Simulation summary

Crystal, Symmetry, System, Functional, Remark, Calculated E_gap [eV], lab value
BaSrPdAg3Ga4, "I212121, no. 24", under uniaxial strain of +3% in the [001] direction, HSE06 hybrid DFT, -, 0.00, -
HfSi6C3Ge4, "R3m, no. 160", -, SOGGA, -, 0.00, -
yttrium hypocarbide electride, "R-3m, no. 166", -, HSEsol, -, 0.00, "band gap = 0 eV (metallic, no gap)"
In2Al6Sb5As3, "P3m1, no. 156", "under biaxial strain of -1.5% in the (0001) plane, other dimensions fixed", HSE06 hybrid DFT, -, 0.41, -
SnW3Se5Te3, "P3m1, no. 156", with the lattice vectors of VW3Se5Te3, DFT-LDA, -, 0.00, -
FeMn, Pmma, -, revTPSS, doubtful, 0.00, -
MgPbSnTe3, "P3m1, no. 156", -, evGW0@r²SCAN, -, 0.42, -
Ag6InSb, I4/mmm, -, r2SCAN meta-GGA, -, 0.00, -
MnPb4, Fmmm, on the lattice of MnSn4, r2SCAN meta-GGA, -, 0.00, -
Cs2PdF3Br, "Amm2, no. 38", "(001) biaxial strain, ε = -0.75%", HSE06 hybrid DFT, -, 3.44, -
Nb3Ru5Co4, "Pmmm, no. 47", -, HSE06 hybrid DFT, -, 0.00, -
BaSr3Ti4O12, Amm2, on the lattice of BaSr3Zr4O12, HSE06 hybrid DFT, -, 3.19, "Ba0.25Sr0.75TiO3 (alloy, Pm-3m): band gap = 3.4 eV (film, UV-vis spectrophotometry)"
SrCa5Ir2O12, P1, -, r2SCAN meta-GGA, -, 0.74, -
Sc4O, Cmce, +1.2% shear strain between [001] and [010], DFT (PBEsol), -, 0.00, -
C18Cl12, "C2/c, no. 15", -, DFT-LDA, -, 1.87, -
BaAg2SbSi, "I4mm, no. 107", with the lattice vectors of BaAg2GeSi, HSE06 hybrid DFT, -, 0.00, -